DFT results

crystal & space group & system & measured & theory & remark & result \\
\hline
ZrTa2W2Cr & C2/m & - & - & DFT-PBEsol & - & calculated density 14.31 g/cm³; average nearest-neighbor distance ⟨dNN⟩ 2.698 Å; a 8.769 Å; b-axis length 5.274 Å; lattice constant c 5.149 Å; lattice angle β of the conventional cell 121.8 ° \\
AgGaTe2 & I-42d & - & band gap 1.15 eV & HSE06@PBE & - & computed VBM–CBM gap 0.91 eV \\
scandium aluminate & #140 & P = 8 GPa & - & WC & doubtful & hole effective mass mh* harmonically averaged over directions 1.092 m_0 \\
Fe5B2Ge & I4/mcm & on the lattice of Fe5B2Si & - & DFT-PBE & - & magnetic moment per atom 1.10 μ_B/atom \\